DFT results

According to DFT (r2SCAN), InGaTe [P3m1] has an atomic volume of 27 Å^3/atom.

According to revTPSS, L12 Ni3Sn has an atomic volume of 12 Å^3/atom. In experiments on it, the volume is 13.03 Å³/atom (diffraction).

According to r²SCAN+SOC, Nb2Cr3Mo [R-3m] (ε_biax = -0.5% in the (0001) plane) has an atomic volume of 15 Å^3/atom.

At the hybrid DFT (HSE06) level, BaAg4Sb2 [R-3m] shows an atomic volume of 25 Å^3/atom.

According to DFT-LDA, Hf3TaN [Pm-3m] has an atomic volume of 17 Å^3/atom.

At the DFT (r2SCAN) level, BeCd3Se4 [I-42m] shows an atomic volume of 25 Å^3/atom.

At the PET-OMat-S (machine-learned potential) level, HfCu2 [P6/mmm] shows an atomic volume of 15 Å^3/atom.

At the PET-OMat-S (machine-learned potential) level, Sc2CrAuC [P4/mmm] (P = 4 GPa) shows an atomic volume of 15 Å^3/atom.

According to MACE-MPA-0 (machine-learned potential), LaCuAl2Ga [Fmm2] has an atomic volume of 20 Å^3/atom.

According to optB88-vdW, Y2AlSi3 [Imm2] has an atomic volume of 20 Å^3/atom.

According to HSEsol, Rb3O4F [I4/mmm] has an atomic volume of 19 Å^3/atom.

According to DFT (r2SCAN), Ag4AuSn [C2] has an atomic volume of 18 Å^3/atom.